L12 YPt3 [Pm-3m] | rev-vdW-DF2 | V/N: 17 Å^3/atom; vs observed: volume 16.93 Å³/atom (diffraction)
Na3AlF6 [I4/mmm] | DFT-PBEsol | V/N: 15 Å^3/atom; vs observed: Na3AlF6 (P21/c): volume 11.75 Å³/atom (diffraction)
K2SnAs2 [Ibam, #72], [010] axis strained uniaxially by -0.8% | DFT-HSE06 | V/N: 34 Å^3/atom
Ba3MnSb2O6 [P-3m1, #164] | PET-OMat-S (machine-learned potential) | V/N: 18 Å^3/atom
Ir3CuAl3 [R3m], -1.2% biaxial strain in the (10-10) plane | DFT-PBEsol | V/N: 14 Å^3/atom
NpGa3 [P4/mmm, #123] | BEEF-vdW (remark: not the ground state) | V/N: 20 Å^3/atom
La6As3PSe2 [C2/m, #12] | MACE-MPA-0 (machine-learned potential) | V/N: 29 Å^3/atom
CrMoMn2Rh12 [I4/mmm, #139] | PET-OMat-S (machine-learned potential) | V/N: 14 Å^3/atom
HfS3 (hafnium trisulfide) [Cmcm, #63], biaxial ε_∥ = +2%, (010) plane | r2SCAN+D3(BJ) | V/N: 21 Å^3/atom
EuHCl (europium hydride chloride) [P4/nmm, #129], [110] axis strained uniaxially by -0.5% | DFT-r2SCAN | V/N: 19 Å^3/atom
Cd6S2SeTe3 [P3m1, #156], [0001] axis strained uniaxially by +1% | SevenNet-l3i5 (machine-learned potential) | V/N: 32 Å^3/atom
Ba2Pt2Pd2Sb3 [I-4m2, #119] | HSE12s | V/N: 25 Å^3/atom
K2BaSnI6 [R3, #146], under an applied pressure of 2 GPa | DFT-r2SCAN | V/N: 44 Å^3/atom
TaTiPtAl3 [P-3m1], P-3m1 order with 25% unlike pairs | DFT-r2SCAN | V/N: 15 Å^3/atom
CoAlGe [P4_2/mmc, #131] | MACE-MPA-0 (machine-learned potential) | V/N: 15 Å^3/atom
Cs4Ag2AsP [Amm2, #38] | DFT-HSE06 | V/N: 37 Å^3/atom